First-principles data

We ran DFT-r2SCAN on Ti$_5$SiTe$_2$ (I4/mcm) and found that its volume is 17 A^3/atom.

We ran DFT-r2SCAN on YGa$_2$Ge$_2$ (R-3m) and found that its volume is 22 A^3/atom.

We ran DFT-PBE on NaMnTiCl7 (R3) and found that its volume is 37 A^3/atom.

When Ba2ZrSnO6 (P4/mmm) is calculated with HSEsol, the volume is 14 A^3/atom.

When trigonal hafnium molybdate (P-3m1) is calculated with DFT-HSE06, the volume is 18 A^3/atom.

When SrCaPb (P4/nmm) is calculated with DFT-r2SCAN, the volume is 40 A^3/atom. As measured, SrCaPb (Pnma) has a volume of 35.84 Å³/atom (diffraction).

When Na$_4$EuSi$_2$Se$_6$ (C2) is calculated with DFT-PBE, the volume is 26 A^3/atom.

We ran DFT-PBE on CePd2In (P6_3/mmc) and found that its volume is 21 A^3/atom. As measured, CePd2In (P63/mmc) has a volume of 21.32 Å³/atom (diffraction).

When molybdenum(IV) sulfide (MoS$_2$) (F-43m) is calculated with DFT-PBE, the volume is 18 A^3/atom. Measurements on MoS2 (R3m) find a volume of 17.73 Å³/atom (diffraction).

We ran DFT-r2SCAN on GdRh$_2$B$_2$C (I4/mmm) and found that its volume is 12 A^3/atom.

When Si3(NH3)Cl11N (R3) is calculated with r²SCAN+D4, the volume is 27 A^3/atom.

When BaCu$_2$O$_4$ (Fmmm) is calculated with DFT-r2SCAN, the volume is 16 A^3/atom.

When K$_2$ZnS$_2$ (Ibam) is calculated with HSEsol, the volume is 26 A^3/atom.

When Co5O8 (Cmc21) is calculated with r²SCAN+U, the volume is 9 A^3/atom.

When NaGdCu6O8 (Pm-3) is calculated with DFT-r2SCAN, the volume is 11 A^3/atom.

We ran r²SCAN+rVV10 on TlRhTeBr2 (C2/m) and found that its volume is 27 A^3/atom.

When seleninyl difluoride (SeOF$_2$) (Pca2$_1$) is calculated with r²SCAN+D4, the volume is 16 A^3/atom. In experiments on SeOF2 (Pca21), the volume is 16.44 Å³/atom (diffraction).

When Tb2(O2)3 (R-3c) is calculated with DFT-r2SCAN, the volume is 12 A^3/atom.

When Rb$_8$Fe$_2$Au$_7$As$_2$ (I4/mmm) is calculated with DFT-r2SCAN, the volume is 31 A^3/atom.

We ran r²SCAN+rVV10 on cadmium selenite (CdSeO$_3$) (Pnma) and found that its volume is 13 A^3/atom. Measurements on it find a volume of 13.43 Å³/atom (298 K, diffraction).

When tantalum heminitride (Ta$_2$N) (Pnnm) is calculated with DFT-PBE, the volume is 13 A^3/atom.

We ran r²SCAN+rVV10 on Mn$_2$TiO$_6$ (P1) and found that its volume is 10 A^3/atom.

When cobaltic fluoride (CoF$_3$) (Pnma) is calculated with r²SCAN+U, the volume is 12 A^3/atom. As measured, CoF3 (R-3c) has a volume of 12.09 Å³/atom (diffraction).

We ran r²SCAN+rVV10 on Rb$_2$Tl$_8$S$_5$ (C2/m) and found that its volume is 32 A^3/atom.

We ran DFT-r2SCAN on SrMg$_2$Ge$_2$ (I4/mmm) and found that its volume is 23 A^3/atom.

When BaBi$_2$ (P2$_1$/m) is calculated with DFT-r2SCAN, the volume is 38 A^3/atom.

We ran vdW-DF-cx on Ba$_2$SrI$_6$ (P-3) and found that its volume is 40 A^3/atom.

We ran DFT-PBE on KCuZrTe$_3$ (Cmcm) and found that its volume is 30 A^3/atom.

When AgInSn$_2$S$_6$ (C2/c) is calculated with DFT-r2SCAN, the volume is 23 A^3/atom.

When TbMnCrO$_6$ (Cmcm) is calculated with r²SCAN+U, the volume is 11 A^3/atom.

When AgHgSBr (P4/mmm) is calculated with r²SCAN+rVV10, the volume is 26 A^3/atom. Experimentally, AgHgSBr (Pmma) has a volume of 26.49 Å³/atom (diffraction).

We ran DFT-r2SCAN on Si$_4$P$_3$H$_7$ (R3) and found that its volume is 17 A^3/atom.